IrCu₂Zn (C2/m) by r2SCAN => ρ 12.44 g/cm³, E_hull (compound itself excluded from the hull) 70 meV per atom, cohesion energy 4.13 eV atom⁻¹, Fermi-level density of states 0.54 per eV per atom
LaIr₂Ge₂ (I4/mmm), (105) surface by r2SCAN => surface energy per unit area 1.24 J m-2
Mg31Pd2Zr15O64 (Pm) by r2SCAN => ρ 3.87 g/cm³, E_hull (compound itself excluded from the hull) 120 meV per atom, cohesion energy 5.99 eV atom⁻¹
Al₄O₃(AsO₄)₂ (P1̄) by HSE06 => calculated lowest direct bandgap 4.86 eV
bixbyite Al₂O₃ by PBEsol => shear modulus μ 132 GPa, tensile modulus 330 GPa [observed: Al2O3 (phase not stated): shear modulus 165 GPa (ceramic), Young's modulus 380 GPa (whisker)]
BaNd₂PdO₅ (P4/mbm), (101) surface by r²SCAN+rVV10 => surface energy per unit area 1.51 J m-2
ScNbRu₂ (F4̄3m) by r2SCAN => maximum atomic magnetic moment μ_max 0.86 μB, μ0M 0.18 T, Fermi-level spin polarization magnitude 34 %, ferromagnetic stabilization energy relative to the lowest competing magnetic order 32 meV per magnetic atom
RaBa₃SrO(O₂)₄ (P4/nmm) by r2SCAN => net spin moment 0.00 Bohr magnetons per atom
ZnGa₃ON₃ (P1), V_{Zn}×, in the zinc-rich limit by r2SCAN => defect formation enthalpy ΔHf 4.30 eV
AgTi₁₂B₆O₆N₆ (P6̄2m), (0001) surface by r2SCAN => workfunction 3.33 eV
Bi₂Ge₃Te₆ (C2/m) by r²SCAN+D4 => formation energy per atom -0.10 eV atom⁻¹ [observed: Bi2Ge3Te6 (R-3m): formation enthalpy -266.9 kJ/mol (powder, 298 K, EMF of concentration cells)]
SiC (Pnma) by r2SCAN => calculated lowest direct bandgap 2.80 eV [observed: SiC (3C, F-43m): smallest direct gap 6.0 eV (298 K)]